Computed values

With DFT-PBEsol, we obtain for NbS [No. 63] a density of 6.860 g/cm³, a mean distance to the nearest neighbour of 2.499 Å, a lattice constant a of 3.251 Å, a lattice constant b of 5.641 Å, a lattice constant c of 6.598 Å and a mean distance from the Nb site to its 6 nearest neighbours of 2.500 Å.

Calculations on ZrS2 [R-3m] with r2SCAN+D3(BJ)+SOC yield a volume of 23.3 Å³/atom.

Calculations on CsKPdI2Cl2 [P2/m] with WC (remark: doubtful: it includes the strain energy of another functional's geometry) yield an energy of mixing from CsKPdCl4 and CsKPdI4 in the Pmmm structure of 4.380 meV/atom.

With SevenNet-0 (machine-learned potential), we obtain for Ga3SeS [P2/m] (remark: doubtful: it relaxed to a cell whose proportions differ from the given one's by over 8%) a lowest optical phonon at the zone centre (negative if imaginary) of -27.31 cm⁻¹.

Calculations on TlMgGaCl<sub>6</sub> [No. 149] with DFT-HSE06 yield an energy of formation of -1.45 eV/atom.

Calculations on Sr2IrPtN2 [Pmmm] with SCAN+rVV10 yield a volume of 18.3 Å³/atom.

Calculations on K5AgO2S [P4/mmm] with DFT-HSE06 yield an energy of formation of -1.00 eV/atom.

Measurements on Ti3Al (P63/mmc) find a formation enthalpy of -100.4 kJ/mol, or -0.2602 eV/atom (300 K). Calculations on alpha2-Ti<sub>3</sub>Al with rSCAN (remark: doubtful: it includes the strain energy of another functional's geometry) yield an energy of formation of -0.31 eV/atom.

With DFT-r2SCAN, we obtain for CsRbK<sub>2</sub>Cd<sub>4</sub>As<sub>4</sub> [No. 12] a shear modulus (Hill average) of 18.84 GPa, a Young's modulus (Hill average) of 46.48 GPa, a highest zone-centre vibration of the computed cell of 202.4 cm⁻¹, an energy of mixing from RbKCd2As2 and CsKCd2As2 in the P-3m1 structure of 2.979 meV/atom, a Poisson's ratio (Hill average) of 0.233 and a longitudinal speed of sound in a polycrystal of 3.450 km/s.

Calculations on Sr<sub>2</sub>CaMgO<sub>4</sub> [No. 119] with DFT (LDA) yield a hole mass (harmonic mean over directions) of 1.068 m_e.

With HISS, we obtain for La2Ru2SiGe [Imma] a volume of 21.9 Å³/atom.

Calculations on V<sub>2</sub>C [No. 166] (on the lattice of Mo2C) with GAM (remark: without LO-TO splitting) yield a top optical phonon of 602 cm-1.

With DFT-PBEsol, we obtain for ZrHfAlC [No. 164] a calculated band gap of 0.00 eV.

Calculations on In<sub>3</sub>AlSe<sub>6</sub> [No. 8] with HSE06+D3(BJ) (remark: doubtful) yield a mean electron mass of 0.35 m_e.

Experimentally, MoTe2 (P21/m) has a formation enthalpy of -84 kJ/mol (powder, 298.15 K, quoted from O'Hare and Hope). With r2SCAN+rVV10, we obtain for 3R-MoTe2 [R3m] an energy of formation of -0.30 eV/atom.

Measurements on unstrained Ni2CuSn (Fm-3m) find a volume of 13.05 Å³/atom (diffraction). With PET-MAD-S 1.6 (machine-learned potential), we obtain for Ni2CuSn [I4/mmm] (+2% biaxial strain in the (001) plane) a volume of 13.0 Å³/atom.

Calculations on ZrIn6 [Fm-3m] with DFT-r2SCAN yield an energy of formation of -0.17 eV/atom.

With DFT-r2SCAN, we obtain for BaInGeH [No. 156] (remark: without LO-TO splitting) a top optical phonon of 1029 cm-1.

With PET-OMat-S (machine-learned potential), we obtain for MgZnGa<sub>4</sub>O<sub>8</sub> [No. 216] a bulk modulus of 162 GPa.

Calculations on Hf3NbCN3 [P4/mmm] with r2SCAN+D3(BJ)-ATM+SOC yield a volume of 11.5 Å³/atom.

Calculations on Sc2HfTe4 [Cmmm] (+1% biaxial strain in the (001) plane) with SevenNet-0 (machine-learned potential) yield a lowest optical phonon at the zone centre (negative if imaginary) of -38.46 cm⁻¹.

Calculations on BeMg<sub>2</sub>CdTe<sub>4</sub> [No. 111] with DFT-HSE06 yield a calculated band gap of 2.64 eV.

Calculations on Cs<sub>5</sub>AgCl<sub>4</sub> [No. 139] (+1.6% uniaxial strain along [001], other dimensions held) with DFT-r2SCAN yield an energy relative to the unstrained cell of 0.945 meV/atom and a uniaxial stress, positive in tension of 0.406 GPa.

With PET-MAD-S 1.6 (machine-learned potential), we obtain for YMoC<sub>2</sub> [No. 194] a volume of 12.5 Å³/atom.